DFT results

r²SCAN+D3(BJ) predicts that a two-dimensional (2D) nanosheet of 2H-SnS2 (1 layer) has an electron affinity of 5.2 eV. Experiment gives SnS2 (P-3m1) an electron affinity of 4.16 eV (single crystal, 300 K, slight surface contamination, possible band bending, XPS and IPES). PBEsol+SOC predicts that the α-quartz GeO2 (0001) surface (17.1 Å film) has an electron affinity of 5.0 eV. HSE06@PBE predicts that the ordered CdS0.5Se0.5 (11-20) surface (space group R3m) (4.2 Å film) has an electron affinity of 3.6 eV. PBE+D3(BJ) gives a two-dimensional (2D) nanosheet of ordered GaTe0.5Se0.5 (space group R3m) (1 layer) (remark: doubtful) an electron affinity of 3.8 eV. PBE0@PBE gives a two-dimensional (2D) nanosheet of α-GeS (3 layers) an electron affinity of 3.0 eV. When GeS (Pnma) is measured, the electron affinity is 4.11 eV (photoemission ionisation energy minus band gap). DFT (PBE) predicts that the LiAlS2 (11-20) surface (space group P3m1) (5.6 Å film) has an electron affinity of 3.6 eV. DFT (PBE) predicts that the PbTe (110) surface (space group Fm-3m) (4.5 Å film) has an electron affinity of 3.5 eV. In experiments on PbTe (Fm-3m), the electron affinity is 4.6 eV. HSE06@PBE predicts that the ordered Ge0.25Si0.75 (100) surface (space group Pmn21) (11.6 Å film, hydrogen-capped) has an electron affinity of 3.3 eV. DFT (PBEsol) predicts that the (111) surface of Li2O (space group Fm-3m) (10.6 Å film) has an electron affinity of 0.9 eV. LAK predicts that the Ag2Se (100) surface (space group Cmcm) (9.0 Å film) has an electron affinity of 4.5 eV. DFT (PBEsol) gives the In4NAs3 (11-20) surface (space group R3m) (8.1 Å film) an electron affinity of 4.3 eV. DFT (PBEsol) predicts that the Ga2NAs (11-20) surface (space group R3m) (7.2 Å film) has an electron affinity of 4.4 eV.